With r2SCAN+DMFT at 600 K with a fixed double counting, we obtain for FeCd [P6/mmm, No. 191] a DMFT magnetic-ion character of the band-edge states (lesser of the two edge values, 0 if there is no gap or a broad band defines it) of 0.00 % and a site-averaged persistent magnetic moment μ_Fe in DMFT of 2.14 μ_B. Calculations on dicobalt silicide [Pnma, No. 62] with DFT (r2SCAN) (remark: not an altermagnet) yield a maximum spin polarization of the current over all directions of 0.00 %, a maximum altermagnetic spin splitting of 0.00 eV and a mean altermagnetic band splitting of 0.000 eV. With DFT (r2SCAN), we obtain for the (01-12) surface plane of icosahedral boron arsenide (B6As) a surface formation energy of 2.36 J/m2. Calculations on GdNi3Al9 [R32, No. 155] with r2SCAN, at 300 K with vibrations yield a phonon-corrected volume V at 300 K from the r2SCAN meta-GGA of 16.15 Å3/atom. Experimentally, it has a volume of 16.26 Å³/atom (diffraction). With r2SCAN+DMFT at 600 K with a fixed double counting, we obtain for Heusler Ni2FeAl a DMFT magnetic-ion character of the band-edge states (lesser of the two edge values, 0 if there is no gap or a broad band defines it) of 0.00 %. With DFT (r2SCAN), we obtain for the (210) surface of AlSb [F-43m] a surface formation energy of 0.87 J/m2. With AMSET (on r2SCAN's bands), we obtain for Zn2SiTe4 [I-42m] a μe in the photovoltaic cell of 67.2 cm²/Vs and a μh in the photovoltaic cell of 52.4 cm²/Vs. With DFT (r2SCAN), we obtain for tantalum arsenide [I41md, No. 109] a magnetic moment of 0.00 Bohr magnetons per atom.